Simulation summary

Formula & Symmetry & System & Method & Remark & Result & measured \\
\hline
NbGaC2 & No. 164 & - & rev-vdW-DF2 & doubtful: it includes the strain energy of another functional's geometry & formation energy 0.28 eV per atom & - \\
In2PAs & P-4m2 & - & r2SCAN meta-GGA & - & bulk modulus 63 GPa & - \\
KLaSn2O6 & No. 123 & (001) biaxial strain, ε∥ = +3%, ε⊥ = 0 & HSE06@PBE & - & calculated smallest direct gap 2.994 eV & - \\
A-type La2O3 & - & (0001) in-plane biaxial strain of -1.5% & r2SCAN meta-GGA & - & static dielectric constant 24.3 & unstrained La2O3 (P-3m1): static permittivity 30 (approximate value) \\
ordered WGe0.5Si1.5 & No. 38 & (001) in-plane biaxial strain of +1.6% & PW91 & doubtful & density of states within about 0.2 eV of the Fermi level 0.115 states/eV per atom & - \\
VW & No. 65 & - & DFT (PBEsol) & - & volume 14.4 Å³ per atom & - \\
NaInW2O8 & No. 13 & P2/c atomic arrangement with 100% mixed pairs & DFT-LDA & - & energy relative to the P2/c order with 0% unlike pairs 1.109 meV/atom & - \\
VNbO4 & No. 65 & uniaxial strain ε = +2% along [010] & DFT (PBE) & - & longest distance from V to its first shell of neighbours 2.070 Å; mean transverse strain -0.309 % & - \\
PbSi4Ge5 & I-4m2 & - & DFT (PBEsol) & - & formation energy 0.12 eV per atom & - \\
tolbachite (CuCl2) & - & - & vdW-DF2 & doubtful & lowest optical phonon at the zone centre (negative if imaginary) 94.22 cm⁻¹ & - \\
ordered Zr0.5Ti0.5As & No. 187 & P-6m2 atomic arrangement with 27% mixed pairs & DFT (PBEsol) & - & lattice constant a 3.699 Å; lattice constant c 12.39 Å; density 6.538 g/cm³; mean distance to the nearest neighbour 2.593 Å & - \\
Mg3Cd2O5 & Immm & +2% biaxial strain in the (001) plane & DFT (PBE) & - & mean electron effective mass 0.25 electron masses & - \\
Li2TaSe2 & No. 115 & - & DFT (PBEsol) & - & volume 19.8 Å³ per atom & - \\
L10 CoNi & P4/mmm & - & PET-OMat-S (machine-learned potential) & - & formation energy 0.00 eV per atom & - \\
Cd6S3Se2Te & No. 8 & - & Stillinger-Weber (force field) & - & volume 27.2 Å³ per atom & - \\
Ni2AgSn & No. 225 & - & optB88-vdW & - & formation energy 0.03 eV per atom & - \\
Li2Mn3TaO8 & No. 12 & - & HSE06 hybrid DFT & - & net magnetic moment 0.29 μB per atom & - \\
Mg4SnSe4Te & No. 160 & - & vdW-DF-C09 & - & calculated smallest direct gap 1.505 eV & - \\
Cd2AsI & No. 160 & same cell size and shape as Cd2AsBr & PBE+D3(BJ) & doubtful & elastic constant C44 3.29 GPa; Poisson's ratio (Hill average) 0.384 & - \\
MoCoAl2 & No. 123 & - & DFT (PBEsol) & - & mean Fermi velocity 3.922 10⁵ m/s & - \\
cotunnite-type CaH2 & - & (010) in-plane biaxial strain of -1.6% & DFT (PBE) & - & lowest optical phonon at the zone centre (negative if imaginary) 121.0 cm⁻¹; mean electronic relative permittivity 4.496; long-wavelength refractive index (mean over directions) 2.120 & - \\
ordered Cd0.125Zn0.875Te & No. 160 & (0001) in-plane biaxial strain of +2% & PBE+D4 & - & hole mass (harmonic mean over directions) 0.228 m_e & - \\
YbO & No. 225 & - & PET-OMat-S (machine-learned potential) & without LO-TO splitting & highest zone-center phonon frequency 371 cm⁻¹ & - \\
GaIn3N4 & Cm & - & DFT (PBE) & - & volume 15.0 Å³ per atom & - \\
Mg2SnSiO6 & No. 146 & - & r2SCAN meta-GGA & - & shear modulus (Hill average) 102.9 GPa; Young's modulus (Hill average) 258.5 GPa; elastic constant C11 373.9 GPa; elastic constant C12 142.7 GPa; elastic constant C13 76.86 GPa & - \\
NiFe & No. 12 & (001) in-plane biaxial strain of +1.5% & DFT-LDA & - & net magnetic moment 1.65 μB per atom & unstrained NiFe (alloy, Fm-3m): saturation moment per atom 1.64 μB (magnetic induction) \\
ordered Ga1.5Al0.5O3 & No. 148 & - & GFN1-xTB (tight binding) & - & volume 10.3 Å³ per atom & - \\
NiBi2PbO6 & No. 146 & - & r2SCAN meta-GGA & - & calculated band gap 1.21 eV & - \\
WMo3N2 & C2/m & - & r²SCAN+rVV10 & - & formation energy -0.34 eV per atom & - \\
InGaAsSb & No. 160 & (0001) biaxial strain, ε∥ = +2%, ε⊥ = 0 & DFT (PBE) & - & density of states within about 0.2 eV of the Fermi level 0.117 states/eV per atom; energy relative to the unstrained cell 7.299 meV/atom; mean in-plane stress, positive in tension 1.835 GPa & - \\
Sn5Ge & Cm & +3.6% biaxial strain in the (010) plane, other dimensions held & PET-MAD-S 1.6 (machine-learned potential) & - & energy relative to the unstrained cell 24.26 meV/atom; mean in-plane stress, positive in tension 2.999 GPa & - \\
In3Ga2P3As2 & No. 160 & pressure: 4 GPa & DFT (PBE) & - & volume 24.2 Å³ per atom & - \\